{"formula": "lithium barium antimonide (LiBaSb)", "sg": "P63/mmc", "xc": "DFT-PBE", "V/N [Å³ per atom]": 32.1, "lab value": "volume 31.22 Å³/atom (293 K, diffraction)"}
{"formula": "rubidium lanthanum sulfide (RbLaS2)", "sg": "R-3m", "xc": "DFT-HSE06", "calculated band gap [eV]": 3.47, "lab value": "RbLaS2 (R-3m): band gap 3.84 eV (doped, band edge in photoluminescence excitation)"}
{"formula": "sodium magnesium phosphide (NaMgP)", "sg": "P4/nmm", "xc": "DFT-r2SCAN", "net spin moment [Bohr magnetons per atom]": 0.00}
{"formula": "Mg3B4O9", "sg": "C2/c", "xc": "PBE0", "ΔE_f [eV/atom]": -2.65}
{"formula": "AgK2Br3F", "sg": "Amm2", "xc": "r2SCAN+rVV10", "calculated minimum direct energy gap [eV]": 0.54}
{"formula": "chromium oxide (CrO2)", "sg": "Pbcn", "xc": "r2SCAN+U", "D_calc [g/cm³]": 4.96, "ΔE vs. competing phases [meV/atom]": 35, "density of states at the Fermi energy [per eV per atom]": 0.21, "lab value": "CrO2 (tetragonal, P42/mnm): density 4.89 g/cm³ (298 K)"}
{"formula": "ordered NaBr0.5Cl1.5", "sg": "R-3m", "xc": "DFT-r2SCAN", "net spin moment [Bohr magnetons per atom]": 0.00}
{"formula": "MnAlSi", "sg": "P4/nmm", "xc": "DFT-r2SCAN", "D_calc [g/cm³]": 5.11, "ΔE vs. competing phases [meV/atom]": -53, "atomization energy per atom [eV/atom]": 4.15}
{"formula": "cesium silver tin sulfide (Cs2Ag2SnS4)", "sg": "Fddd", "xc": "DFT-PBE", "net spin moment [Bohr magnetons per atom]": 0.00}
{"formula": "potassium aluminum fluoride (KAlF4)", "sg": "P4/mbm", "xc": "DD-r2SCANH", "DD-r2SCANH minimum direct gap minus fundamental gap [eV]": 0.04}
{"formula": "Cu2YLaGe2H2", "sg": "P-3m1", "xc": "DFT-r2SCAN", "D_calc [g/cm³]": 6.62, "atomization energy per atom [eV/atom]": 4.18, "density of states at the Fermi energy [per eV per atom]": 0.31}
{"formula": "strontium lanthanum aluminum oxide (SrLa2Al2O7)", "sg": "I4/mmm", "xc": "r2SCANh", "ΔE_f [eV/atom]": -3.40}
{"formula": "potassium indium telluride (KInTe2)", "sg": "I4/mcm", "xc": "HSEsol", "calculated minimum direct energy gap [eV]": 2.02, "D_calc [g/cm³]": 5.07}
{"formula": "barium scandium niobium oxide (Ba2ScNbO6)", "sg": "P-3m1", "xc": "DFT-r2SCAN", "D_calc [g/cm³]": 5.83, "ΔE vs. competing phases [meV/atom]": 45, "atomization energy per atom [eV/atom]": 6.54}
{"formula": "HfMnCo", "sg": "Imma", "xc": "DFT-r2SCAN", "calculated band gap [eV]": 0.00}
{"formula": "barium nickel copper phosphide (BaNiCuP4)", "sg": "I-4m2", "xc": "DFT-r2SCAN", "D_calc [g/cm³]": 5.02, "ΔE vs. competing phases [meV/atom]": 8, "atomization energy per atom [eV/atom]": 4.11, "density of states at the Fermi energy [per eV per atom]": 0.19}
{"formula": "nickel tin nitride (Ni3SnN)", "sg": "Pm-3m", "xc": "r2SCAN+rVV10", "net spin moment [Bohr magnetons per atom]": 0.00}
{"formula": "NiPr2SiO6", "sg": "R-3", "xc": "DFT-r2SCAN", "V/N [Å³ per atom]": 10.9}
{"formula": "Ti3Ni", "sg": "I-42m", "xc": "DFT-r2SCAN", "D_calc [g/cm³]": 5.47, "ΔE vs. competing phases [meV/atom]": 41, "atomization energy per atom [eV/atom]": 4.85, "density of states at the Fermi energy [per eV per atom]": 0.98}
{"formula": "lithium lead bromide (LiPbBr3)", "sg": "Cmcm", "xc": "r2SCAN+rVV10", "ΔE_f [eV/atom]": -1.33}
{"formula": "potassium platinum hydride (K2PtH2)", "sg": "I4/mmm", "xc": "DFT-r2SCAN", "net spin moment [Bohr magnetons per atom]": 0.00}
{"formula": "YHfSbO6", "sg": "P-1", "xc": "DFT-r2SCAN", "ΔE_f [eV/atom]": -3.02}
{"formula": "rubidium silver vanadium sulfide (RbAg2VS4)", "sg": "P-42m", "xc": "DFT-PBE", "V/N [Å³ per atom]": 31.4}
{"formula": "niobium iron antimonide (NbFeSb)", "sg": "F-43m", "xc": "DFT-r2SCAN", "clamped-ion dielectric permittivity ε(∞)": 22.04, "wavenumber of the lowest optical phonon at the Γ point [cm-1]": 209, "ω_max(Γ) with LO–TO splitting [cm-1]": 358}
{"formula": "potassium iron phosphide (KFeP)", "sg": "P4/nmm", "xc": "DFT-r2SCAN", "D_calc [g/cm³]": 2.59, "atomization energy per atom [eV/atom]": 3.42, "density of states at the Fermi energy [per eV per atom]": 0.549}
{"formula": "ZnRb3P2H", "sg": "Cm", "case": "start: HSE06", "xc": "derived from G₀W₀@HSE06", "G0W0 correction to the HSE06 band gap [eV]": 0.79}
{"formula": "rubidium thallium sulfide (Rb2Tl8S5)", "sg": "I422", "xc": "r2SCAN+rVV10", "calculated minimum direct energy gap [eV]": 0.57}
{"formula": "Ag3SbS4", "sg": "R3c", "xc": "DFT-r2SCAN", "calculated minimum direct energy gap [eV]": 0.53}
{"formula": "Hf3Se2S4", "sg": "C2/m", "xc": "r2SCAN+rVV10", "ΔE_f [eV/atom]": -1.72}
{"formula": "potassium aluminum bromide (KAlBr4)", "sg": "Pnna", "xc": "r2SCAN+rVV10", "ΔE_f [eV/atom]": -1.57}
{"formula": "diamond-cubic Ge", "sg": "Fd-3m", "xc": "r2SCAN+rVV10", "bulk elastic modulus [GPa]": 74, "lab value": "bulk modulus 77 GPa (diamond cubic)"}
{"formula": "lanthanum rhodium ruthenium iodide (La2RhRuI2)", "sg": "P-3m1", "xc": "vdW-DF-cx", "calculated band gap [eV]": 0.00}